Computed values

zinc-blende ZnS by DFT-LDA → polycrystalline longitudinal elastic wave velocity vl 5.554 km s⁻¹, S-wave velocity of the polycrystalline material 2.873 km s⁻¹, elastic Debye temperature θD 359.1 K [measured: longitudinal speed of sound = 5.398 km/s (295 K, Voigt-Reuss-Hill average of measured elastic constants), transverse speed of sound = 2.78 km/s (from the shear modulus and density), Debye temperature = 330 K (cubic)]
N1 O4 Sc6 [C2, No. 5] by DFT (PBEsol) → polycrystalline longitudinal elastic wave velocity vl 8.357 km s⁻¹, S-wave velocity of the polycrystalline material 4.893 km s⁻¹, elastic Debye temperature θD 707.2 K
Al2 As3 Ga3 P2 [Cm, No. 8] by PET-OMAD-S+D3(BJ) (machine-learned potential) → polycrystalline longitudinal elastic wave velocity vl 5.465 km s⁻¹, S-wave velocity of the polycrystalline material 3.025 km s⁻¹, elastic Debye temperature θD 363.1 K
Cs2 H6 Na1 Sc1 [Fm3̄m, No. 225] by PET-MAD-S 1.6 (machine-learned potential) → polycrystalline longitudinal elastic wave velocity vl 3.613 km s⁻¹, S-wave velocity of the polycrystalline material 2.239 km s⁻¹, elastic Debye temperature θD 280.7 K
Fe2 Pd5 [C2/c, No. 15] by DFT (PBEsol) → polycrystalline longitudinal elastic wave velocity vl 4.993 km s⁻¹, S-wave velocity of the polycrystalline material 2.377 km s⁻¹, elastic Debye temperature θD 330.9 K
Mn3 Nb2 Si1 [P6₃/mmc, No. 194] by DFT (PBEsol) → polycrystalline longitudinal elastic wave velocity vl 6.867 km s⁻¹, S-wave velocity of the polycrystalline material 3.614 km s⁻¹, elastic Debye temperature θD 511.9 K
As1 Rh1 Ti1 [F4̄3m, No. 216] by HSE06 hybrid DFT → polycrystalline longitudinal elastic wave velocity vl 5.946 km s⁻¹, S-wave velocity of the polycrystalline material 2.945 km s⁻¹, elastic Debye temperature θD 386.9 K
Ba2 Br3 Cl1 H2 [Pm, No. 6] by DFT (PBEsol) → polycrystalline longitudinal elastic wave velocity vl 3.181 km s⁻¹, S-wave velocity of the polycrystalline material 1.561 km s⁻¹, elastic Debye temperature θD 174.6 K
Co1 H6 Rb3 [Fm3̄m, No. 225] by MACE-MPA-0 (machine-learned potential) → polycrystalline longitudinal elastic wave velocity vl 3.445 km s⁻¹, S-wave velocity of the polycrystalline material 1.887 km s⁻¹, elastic Debye temperature θD 253.8 K
Li2 Na2 Np1 O5 [Cm, No. 8] by DFT (PBEsol) → polycrystalline longitudinal elastic wave velocity vl 4.493 km s⁻¹, S-wave velocity of the polycrystalline material 2.556 km s⁻¹, elastic Debye temperature θD 374.1 K
Ga2Al2BP5 [Cm] by PET-OMat-S (machine-learned potential) → polycrystalline longitudinal elastic wave velocity vl 7.215 km s⁻¹, S-wave velocity of the polycrystalline material 4.243 km s⁻¹, elastic Debye temperature θD 526.9 K
CoPd2Se4 [C2/m] by DFT (PBEsol) → polycrystalline longitudinal elastic wave velocity vl 4.401 km s⁻¹, S-wave velocity of the polycrystalline material 1.976 km s⁻¹, elastic Debye temperature θD 256.2 K